DFT results

MACE-MPA-0 (machine-learned potential) gives trigonal AuCuSnBi (space group P3m1, no. 156) a shear modulus (VRH average) of 17.60 GPa, a VRH-averaged elastic modulus E of 48.67 GPa, an elastic stiffness c11 of 88.85 GPa, an elastic stiffness c12 of 62.71 GPa, an elastic stiffness c13 of 52.90 GPa and an elastic stiffness c33 of 106.3 GPa.
SevenNet-0 (machine-learned potential) gives trigonal CdZn₂SSe₂ (space group P3m1, no. 156) (under 1 GPa) an average volume per atom of 24 Å^3/atom.
PBEsol gives orthorhombic NbTiSiGe (space group Pmmm, no. 47) a D(E) averaged from about 0.2 eV below to about 0.2 eV above EF of 0.609 states/eV per atom and a mean carrier speed at the Fermi energy of 4.607 10⁵ m/s.
PBEsol predicts that trigonal Al₄PAsSb₂ (space group P3m1, no. 156) (lattice fixed to that of Ga₄PAsSb₂) has an average nearest-neighbour interatomic distance of 2.490 Å and a ⟨dNN⟩ (Al site, 4-fold coordination) of 2.533 Å.
PBEsol gives AlSb (space group Pmmn) (+0.8% biaxial strain in the (100) plane) (remark: without LO-TO splitting) an ω_max(Γ) of 213 cm⁻¹. In experiments on unstrained AlSb (F-43m), the highest zone-centre phonon is 319 cm⁻¹ (infrared reststrahlen reflectivity).
PET-MAD-S 1.6 (machine-learned potential) predicts that rhombohedral MgRuP₂ (space group R3m, no. 160) has an average volume per atom of 20 Å^3/atom.
MACE-MPA-0+D3(BJ) (machine-learned potential) gives beta-HfNI an average volume per atom of 20 Å^3/atom.
PET-MAD-S 1.6 (machine-learned potential) predicts that rhombohedral KNaI₂ (space group R3̄m, no. 166) (+3% (0001) biaxial strain, out-of-plane dimension fixed) has a strain energy of 6.587 meV/atom and a ⟨σ∥⟩ (tension positive) of 0.865 GPa.
PBE predicts that trigonal CoPt₂Ni₂Si₄ (space group P3m1, no. 156) has an average volume per atom of 14 Å^3/atom.
r2SCAN predicts that an atomically thin sheet of MoSSe has an ionization energy of 5.8 eV.
PBE+D3(BJ) predicts that HfZrPtSe6 (space group P3m1) has a ΔEf of -1.0 eV atom⁻¹.
PBEsol predicts that tetragonal Pt₂LiIn (space group P4/mmm, no. 123) has a direction-averaged resistivity scaling figure of merit (ρ0λ) of 10.26 10⁻¹⁶ Ω m², a bulk resistivity × MFP, basal plane of 11.35 10⁻¹⁶ Ω m², a product of resistivity and electron mean free path along the c direction of 8.605 10⁻¹⁶ Ω m², a Poisson's ratio (Hill) of 0.317, a longitudinal sound velocity vl (polycrystalline) of 4.131 km s⁻¹ and a vt (polycrystal) of 2.141 km s⁻¹.
PBE0@PBE predicts that orthorhombic GaAlPSb (space group I2₁2₁2₁, no. 24) ([100]–[001] shear strain: +3.6%) has a calculated band gap of 1.6 eV.
PBEsol gives tetragonal GeSi₃O₈ (space group P4̄m2, no. 115) an average volume per atom of 18 Å^3/atom.
HSE06@PBE predicts that B1 PbSe has a calculated band gap of 0.7 eV. When it is measured, the band gap is 0.27 eV (halite).
PBEsol predicts that cubic MnAl (space group Pm3̄m, no. 221) has a D(E) averaged from about 0.2 eV below to about 0.2 eV above EF of 1.000 states/eV per atom, a mean carrier speed at the Fermi energy of 2.814 10⁵ m/s, a spin polarization ratio near the Fermi energy of -82.87 % and a largest local magnetic moment (spin contribution) of 1.729 μB. When MnAl (τ, P4/mmm) is measured, the ordered moment is 1.94 μB (for Mn).
r2SCAN gives tetragonal BaTiO₃ (space group I4/m, no. 87) (+2% (001) biaxial strain, out-of-plane dimension fixed) (remark: doubtful) a CBM effective mass of 3.12 m_0. In the lab, unstrained BaTiO3 (P4mm) shows an electron mass of 6.5 m_e.
PBE gives tetragonal WMoO₆ (space group P4/nmm, no. 129) (remark: doubtful: the gap is so narrow that the bands may be crossed or inverted) a calculated smallest direct gap of 0.034 eV.
PBEsol predicts that β-TeO₃ (remark: without LO-TO splitting) has an ω_max(Γ) of 797 cm⁻¹.
PBE gives orthorhombic NiGe (space group Pnma) (+0.8% biaxial strain in the (010) plane) a maximum distance from Ni to its first-shell neighbors of 2.831 Å and an ε⊥ (normal to the (010) plane) of -0.996 %.
PET-OMat-S (machine-learned potential) predicts that tetragonal RuSi₂ (space group I4/mmm, no. 139) has a ΔEf of -0.2 eV atom⁻¹. Experimentally, RuSi2 (phase not stated) has a formation enthalpy of -16 kcal/mol, or -0.231 eV/atom (298 K).
r2SCAN predicts that tetragonal NaCoTi₂O₆ (space group P4mm, no. 99) has a largest local magnetic moment (spin contribution) of 1.770 μB.
PBEsol predicts that monoclinic Ga₅AlP₄As₂ (space group Cm, no. 8) (-4.5% (100) biaxial strain) has a strain energy of 38.57 meV/atom and a ⟨σ∥⟩ (tension positive) of -6.822 GPa.
PBEsol gives Li2TaNbO6 (space group Pmm2) a shear modulus (VRH average) of 70.32 GPa, a VRH-averaged elastic modulus E of 181.1 GPa, a Poisson's ratio (Hill) of 0.288, a longitudinal sound velocity vl (polycrystalline) of 6.761 km s⁻¹ and a vt (polycrystal) of 3.690 km s⁻¹.